First-principles data

Q: What does PBEsol give for Si2CGe (space group Cm, #8) (ε_biax = -1.2% in the (010) plane)?
A: The distance from carbon to the furthest atom in its first coordination sphere is 2.077 Å and the strain along the (010) plane normal is 1.227 %.

Task: estimate the HSE06@PBE result for gamma-yttrium disilicate (space group P2_1/c, #14) (ε_biax = -1.5% in the (001) plane).
Answer: computed band-gap energy 6.8 eV

Q: What does PBEsol give for ScTaSbP (space group P-6m2, #187) (+1.2% uniaxial deformation along [0001])?
A: The N(E) within ~0.4 eV of EF is 0.440 states/eV per atom, the strain energy is 1.045 meV per atom and the σ (uniaxial, tension positive) is 1.198 GPa.

Q: What does PET-OMat-S (machine-learned potential) give for an isolated sheet of HfS2 (hafnium disulfide) (biaxial in-plane strain ε = +1.5%)?
A: The strain energy is 5.077 meV per atom and the mean normal membrane stress (tension positive) is 1.350 N/m.

Task: estimate the LDA result for tetragonal lead titanate (ε_biax = +3% in the (001) plane).
Answer: average volume per atom 12 Å³ per atom
Experiment gives unstrained PbTiO3 (P4mm) a volume of 12.62 Å³/atom (298 K, diffraction).

Task: estimate the PBEsol result for SnTi3O8 (space group P-4, #81).
Answer: E_form -2.6 eV/atom

Q: What does PET-OMAD-S+D3(BJ) (machine-learned potential) give for ordered Mg0.75Zn0.25S (space group Pm-3m, #221)?
A: The lowest zone-center optical phonon frequency (negative if imaginary) is 78.24 cm^-1.

Q: What does PBE give for Al2CS (space group R3m, #160) (ε_biax = -2% in the (0001) plane)?
A: The static k value is 11.

Q: What does rev-vdW-DF2 give for ordered SnS0.25Se0.25Te0.5 (space group Pm, #6)?
A: The average volume per atom is 29 Å³ per atom.

Q: What does PBE give for Rb2Cs2PBr (space group R-3m) (on the lattice of Rb2Cs2PCl)?
A: The elastic constant C44 is 4.62 GPa, the Poisson's ratio (Hill) is 0.315, the polycrystalline longitudinal elastic wave velocity vl is 2.240 km s⁻¹, the polycrystalline shear wave velocity is 1.163 km s⁻¹ and the elastic-constant Debye temperature TD is 106.4 K.

Q: What does HSE06 give for an isolated sheet of InSe (indium monoselenide) (biaxial in-plane strain ε = -2%)?
A: The computed minimum direct energy gap is 2.609 eV.

Q: What does PBEsol give for In6P3As2Sb (space group P-4m2, #115) (-2.4% uniaxial deformation along [110])?
A: The strain energy is 2.330 meV per atom and the σ (uniaxial, tension positive) is -1.109 GPa.

Q: What does PET-OMat-S+D3(BJ) (machine-learned potential) give for In8N5P3 (space group P3m1, #156) (ε_biax = +3% in the (0001) plane)?
A: The strain energy is 14.60 meV per atom and the ⟨σ∥⟩ (tension positive) is 3.889 GPa.

Q: What does RPBE give for AlAg3 (space group Pm-3m, #221)?
A: The N(E) within ~0.2 eV of EF is 0.288 states/eV per atom and the Fermi velocity averaged over the Fermi surface is 12.12 10⁵ m/s.

Q: What does PET-OMat-S (machine-learned potential) give for Mg2Co3Ni3C2 (space group Pmmm, #47)?
A: The E_form is -0.1 eV/atom.

Q: What does AM05 give for ReO3-type tungsten trioxide (ε_biax = -1% in the (001) plane)?
A: The strain energy is 6.585 meV per atom and the ⟨σ∥⟩ (tension positive) is -7.370 GPa.

Q: What does PBEsol give for CoAl3 (space group Pm-3m, #221) (+3% uniaxial deformation along [111])?
A: The lattice parameter along the a axis is 3.778 Å, the mass density is 4.312 g cm⁻³, the average nearest-neighbor distance is 2.637 Å, the shortest Co nearest-neighbour distance is 2.637 Å and the distance from cobalt to the furthest atom in its first coordination sphere is 2.705 Å.

Q: What does PBEsol give for cinnabar-type mercury telluride (ε_biax = +1.5% in the (0001) plane)?
A: The computed minimum direct energy gap is 0.453 eV.
Experiment gives unstrained HgTe (zincblende, F-43m) a band gap of 0.0 eV (298 K, zero-gap, direct).

Task: estimate the PET-OMAD-S (machine-learned potential) result for Co2HfSi2 (space group I4/mmm).
Answer: average volume per atom 13 Å³ per atom

Task: estimate the PBE result for CoPd2Ni (space group Pmm2).
Answer: N(E) within ~0.2 eV of EF 1.119 states/eV per atom, Fermi velocity averaged over the Fermi surface 2.804 10⁵ m/s, spin polarisation of the electronic states near the Fermi level -74.68 %, maximum site-projected spin moment 1.979 μB, ħω_p (directional average) 5.797 eV and direction-averaged ρλ 7.661 10⁻¹⁶ Ω m²

Task: estimate the r2SCAN result for Bi2In2Co2O9 (space group Pbam).
Answer: maximum site-projected spin moment 0.000 μB

Task: estimate the vdW-DF-cx result for LiAlBiNbO6 (space group Pm).
Answer: E_form -2.5 eV/atom

Q: What does PBEsol give for Co2Pt2TiGe (space group P-6m2)?
A: The mass density is 12.72 g cm⁻³, the average nearest-neighbor distance is 2.488 Å, the lattice parameter along the a axis is 4.254 Å, the c-axis lattice parameter is 5.237 Å and the ⟨d⟩ from the Ti site to its 11 NNs is 2.655 Å.

Q: What does PBE give for Nb6CN5 (space group P2/m) (remark: doubtful: it includes the strain energy of another functional's geometry)?
A: The E_form is -0.9 eV/atom.

Q: What does PET-MAD-S 1.6 (machine-learned potential) give for ordered Hf0.5Zr0.5N (space group R3m, #160)?
A: The average volume per atom is 15 Å³ per atom.

Q: What does AM05 give for CdSnSbCl (space group Amm2, #38)?
A: The average volume per atom is 26 Å³ per atom.

Q: What does PBEsol give for ScCdInO4 (space group R3m) (at 2.5 GPa)?
A: The change in cell volume is -1.629 %.

Q: What does HSE06 give for hexagonal sodium antimonide (ε_biax = +0.75% in the (0001) plane)?
A: The computed minimum direct energy gap is 1.029 eV.
As measured, Na3Sb (hexagonal, Na3As type, P63/mmc) has a band gap of 1.1 eV (n-type).

Q: What does MACE-MPA-0 (machine-learned potential) give for Zr2FeBiTe2 (space group P-4m2, #115) (ε_biax = -1.5% in the (001) plane)?
A: The average volume per atom is 23 Å³ per atom.

Q: What does GFN1-xTB (tight binding) give for ordered Si0.5Sn0.5 (space group Fm-3m, #225)?
A: The average volume per atom is 20 Å³ per atom.

Q: What does MACE-MPA-0 (machine-learned potential) give for Sn2PbSi (space group P2_1/m, #11) (fixed Sn2GeSi cell) (remark: without LO-TO splitting)?
A: The highest optical phonon frequency at Γ is 255 cm^-1.

Q: What does MACE-MPA-0 (machine-learned potential) give for GaAlP2 (space group R3m) (+1% biaxial strain in the (11-20) plane)?
A: The strain energy is 2.180 meV per atom and the ⟨σ∥⟩ (tension positive) is 1.672 GPa.